TaAlGe (space group I4mm); DFT-LDA; DOS near EF (about ±0.2 eV): 0.839 states/eV per atom; average band velocity magnitude at EF: 3.549 10⁵ m/s
NbCoSi (space group F-43m); r2SCAN meta-GGA; min. optical phonon freq. at Γ (imag. as negative): 290.0 cm-1
ordered ZnS0.5Se0.5 (space group Cm); SCAN (remark: doubtful: it includes the strain energy of another functional's geometry); ΔE relative to the Cm ordered structure (44% unlike pairs): 1.256 meV atom⁻¹
Ga2AlAs2Sb (space group P3m1); DFT (PBEsol); V/N: 24.8 A^3/atom
PdNi2InSb (space group P3m1), under biaxial strain of +3% in the (0001) plane; HISS+SOC; V/N: 16.7 A^3/atom
Ti2Rh2Co2ZnAl (space group Pmmm); r2SCAN meta-GGA; V/N: 13.0 A^3/atom
Mo3PtS7Te (space group Pm), under uniaxial strain of +1.2% in the [100] direction; GFN1-xTB (tight binding) (remark: doubtful: it relaxed to a cell whose proportions differ from the given one's by over 8%); V/N: 18.9 A^3/atom
DyCuPb (space group F-43m); MS-B86bl; theoretical bandgap energy: 0.00 eV
CsNa2VSe4 (space group I-42m); DFT-LDA (remark: doubtful: it includes the strain energy of another functional's geometry); enthalpy of formation: -0.90 eV atom⁻¹
C2H6Cl5TaTe (space group Cmc21), 1 GPa; r2SCAN+D3(BJ); V/N: 16.3 A^3/atom; vs experiment: C2H6Cl5TaTe (Cmc21) at ambient pressure: volume = 17.25 Å³/atom (100 K, diffraction)
TiGeO4 (space group I-4m2); MACE-MPA-0 (machine-learned potential); V/N: 11.4 A^3/atom
TaMnNi5Rh (space group Pmmm), -1.6% uniaxial strain along [010]; DFT (PBEsol); DOS near EF (about ±0.2 eV): 0.775 states/eV per atom; spin polarization ratio near the Fermi energy: 6.01 %; largest atomic spin magnetic moment: 3.291 μ_B; ΔE vs. the undeformed cell: 2.986 meV atom⁻¹; uniaxial normal stress (compression negative): -5.014 GPa
ScZn2SbO6 (space group R3); MACE-MPA-0 (machine-learned potential); V/N: 11.5 A^3/atom
BaScRhO6 (space group P-31c), -3% biaxial strain in (0001), no Poisson relaxation; r2SCAN meta-GGA (remark: doubtful); ΔE vs. the undeformed cell: 23.01 meV atom⁻¹
LaScO2Se (space group Cmcm), under uniaxial strain of +3.6% in the [100] direction; HSEsol; theoretical lowest direct band-gap energy E_dir: 2.976 eV
CdPb3S3Se (space group R3m); SevenNet-l3i5 (machine-learned potential); G_Hill: 19.11 GPa; aggregate Young's modulus Y (VRH): 51.40 GPa; c11: 74.34 GPa; c12: 46.97 GPa; c13: 43.06 GPa; c33: 81.17 GPa
Hf4Fe4Cu2Rh2AlIn3 (space group Fmm2), under biaxial strain of +1% in the (001) plane; CHGNet 0.3.0 (machine-learned potential); ΔE vs. the undeformed cell: 1.058 meV atom⁻¹; mean in-plane stress (negative in compression): 1.063 GPa
Fe6GaAl5 (space group Cmmm), spin-polarized, FM; vdW-DF-C09; DOS near EF (about ±0.4 eV): 1.124 states/eV per atom; spin polarization ratio near the Fermi energy: -57.33 %; largest atomic spin magnetic moment: 0.833 μ_B
YZrNO2 (space group I212121); SCAN+rVV10 (remark: doubtful: it includes the strain energy of another functional's geometry); enthalpy of formation: -3.15 eV atom⁻¹
OsS2I12 (space group C2/m); vdW-DF-C09; magnetic moment per atom: 0.13 μB/atom
half-Heusler TiNiSn; HSE06 hybrid DFT; theoretical bandgap energy: 0.63 eV
CsIn2P (space group I41/amd); DFT (PBEsol); enthalpy of formation: 0.31 eV atom⁻¹
Ru4CoAl5 (space group P4/mmm); r2SCAN meta-GGA; mass density: 7.691 g/cm³; mean nearest-neighbour distance: 2.553 Å; a-axis lattice constant: 2.959 Å; c lattice constant: 14.75 Å; mean distance between the Ru site and its first-shell neighbors: 2.675 Å
LiTiRhPb (space group F-43m); PET-OMat-S (machine-learned potential); compression modulus: 118 GPa
Ca6Mg2CN (space group P4/mmm), 1 GPa; r2SCAN meta-GGA; a-axis lattice constant: 5.052 Å; c lattice constant: 10.06 Å; mass density: 2.038 g/cm³; mean nearest-neighbour distance: 2.709 Å; min. Mg–1NN distance: 3.554 Å; maximum first-shell bond length around magnesium: 3.575 Å
In3Ga2P2Sb3 (space group C2); PET-MAD-S 1.6 (machine-learned potential); min. optical phonon freq. at Γ (imag. as negative): 60.67 cm-1
L10 NiPt, +3% [001]/[100] shear strain; r2SCAN meta-GGA; mean nearest-neighbour distance: 2.593 Å; min. Ni–1NN distance: 2.593 Å; maximum first-shell bond length around nickel: 2.707 Å
Y2SSe2 (space group C2/m); r2SCAN meta-GGA; hole effective mass mh* harmonically averaged over directions: 0.506 m_0
AgAu (space group Pmma); HISS; theoretical bandgap energy: 0.00 eV
NiIr2Ge2 (space group P4/mbm), 5 GPa; r2SCAN meta-GGA; DOS near EF (about ±0.2 eV): 0.499 states/eV per atom
Mn5HgS4Se2 (space group P3m1), on the lattice of Cd5HgS4Se2; PBEsol+DMFT; largest long-lived d-shell local moment in the paramagnetic state: 4.849 μ_B; instantaneous d-shell moment (maximum over sites): 4.864 μ_B
Ba4NiAgO8 (space group Cmmm), +2% uniaxial strain along [100]; r2SCAN meta-GGA; a-axis lattice constant: 5.868 Å; unit-cell parameter b: 12.96 Å; c lattice constant: 5.714 Å; mass density: 6.448 g/cm³; mean nearest-neighbour distance: 2.163 Å; min. Ba–1NN distance: 2.623 Å